Crystal  Space group  Case  Method  Remark  Result  measured
Co2 Ni1 Ru1 Si8  P4/mmm  -  r²SCAN  -  electronic DOS in a window of about ±0.4 eV centered on the Fermi energy 0.323 states/eV per atom  -
AuIn  P3m1  -  revTPSS  -  electronic DOS in a window of about ±0.4 eV centered on the Fermi energy 0.342 states/eV per atom  -
Fe2 Ge1 O4  Fd3̄m  under 6 GPa  GGA-PBEsol  -  electronic DOS in a window of about ±0.4 eV centered on the Fermi energy 0.452 states/eV per atom; spin polarization near EF -98.42 %; largest on-site spin moment 3.689 μB  Fe2 Ge1 O4 (Fd-3m): ordered moment 3 μB (for Fe, give or take 0.1, in a non-coplanar order with six propagation vectors, by neutron diffraction, on a single crystal)
Cd2 Mn1 O4  Fmmm  using the Pb₂MnO₄ cell parameters  GGA-PBEsol  doubtful  electronic DOS in a window of about ±0.4 eV centered on the Fermi energy 0.101 states/eV per atom  -
Mo1 Nb2 O6  P4₂/mnm  -  LDA  -  electronic DOS in a window of about ±0.4 eV centered on the Fermi energy 0.390 states/eV per atom  -
C14 HfFe₂  P6₃/mmc  under 5 GPa  RPBE  -  electronic DOS in a window of about ±0.4 eV centered on the Fermi energy 0.772 states/eV per atom; spin polarization near EF -6.04 %; largest on-site spin moment 1.823 μB  -
As4 O1 Se1  Pc  under 2 GPa  rev-vdW-DF2  -  electronic DOS in a window of about ±0.4 eV centered on the Fermi energy 0.326 states/eV per atom  -
Hf1 N6 Nb5  P6̄m2  -  GGA-PBE  -  electronic DOS in a window of about ±0.4 eV centered on the Fermi energy 0.240 states/eV per atom  -
ordered PtS₀.₅Se₁.₅  C2/m  -  r²SCAN+rVV10  -  electronic DOS in a window of about ±0.4 eV centered on the Fermi energy 0.177 states/eV per atom  -
C14 Laves phase TiFe2  P63/mmc  -  GGA-PBE  doubtful  electronic DOS in a window of about ±0.4 eV centered on the Fermi energy 1.089 states/eV per atom; spin polarization near EF -7.64 %; largest on-site spin moment 1.660 μB  ordered moment 1.4 μB (for Fe, the largest, on the 6h site, at 4 K)
C1 O1 W2  Cc  under 6 GPa  GGA-PBEsol  -  electronic DOS in a window of about ±0.4 eV centered on the Fermi energy 0.410 states/eV per atom  -
Nb5N6  P63/mcm  -  GGA-PBE  doubtful  electronic DOS in a window of about ±0.4 eV centered on the Fermi energy 0.287 states/eV per atom  -
ordered Hg₀.₅Zn₀.₅SnO₂  P4/nmm  -  LDA  -  electronic DOS in a window of about ±0.4 eV centered on the Fermi energy 0.201 states/eV per atom  -
Zr4Ir7Co  C2/m  -  GGA-PBEsol  -  electronic DOS in a window of about ±0.4 eV centered on the Fermi energy 1.000 states/eV per atom  -
hollandite KIr₄O₈  I4/m  -  GGA-PBEsol  doubtful  electronic DOS in a window of about ±0.4 eV centered on the Fermi energy 0.536 states/eV per atom  -
Ag7 As4 Mn1  P4̄2m  -  GGA-PBEsol  -  electronic DOS in a window of about ±0.4 eV centered on the Fermi energy 0.336 states/eV per atom; spin polarization near EF 20.87 %; largest on-site spin moment 3.087 μB  -
Cr2MoO9  P-3m1  -  GGA-PBEsol  -  electronic DOS in a window of about ±0.4 eV centered on the Fermi energy 0.498 states/eV per atom  -
Ru2 Sn3  P4̄c2  -  GGA-PBE  -  electronic DOS in a window of about ±0.4 eV centered on the Fermi energy 0.131 states/eV per atom  -
Mo2 Nb1 S8 W1  Pmm2  -  r²SCAN  -  electronic DOS in a window of about ±0.4 eV centered on the Fermi energy 0.218 states/eV per atom  -
NiMnSb  I-4m2  -  WC  not the ground state  electronic DOS in a window of about ±0.4 eV centered on the Fermi energy 0.554 states/eV per atom; largest on-site spin moment 3.868 μB  NiMnSb (half-Heusler, F-43m): ordered moment 3.85 μB (for Mn, spin moment only, XMCD sum rules)
Mo2 S8 Sn1 Ti1  C2/m  +1.6% equibiaxial strain in (001)  r²SCAN  -  electronic DOS in a window of about ±0.4 eV centered on the Fermi energy 0.490 states/eV per atom; strain energy 3.576 meV per atom; average in-plane stress (σxx + σyy)/2 (tensile > 0) 1.859 GPa  -
B5 N8 Sb3  P3m1  using the Al₃B₅N₈ cell parameters  GGA-PBEsol  -  electronic DOS in a window of about ±0.4 eV centered on the Fermi energy 0.107 states/eV per atom  -
Ti3Ta3Al2C4  P3m1  +0.5% biaxial strain in the (10-10) plane  LDA  -  electronic DOS in a window of about ±0.4 eV centered on the Fermi energy 0.324 states/eV per atom  -
Mo1 O4 Se1  P2/m  -  GGA-PBE  -  electronic DOS in a window of about ±0.4 eV centered on the Fermi energy 0.367 states/eV per atom; largest on-site spin moment 0.783 μB  -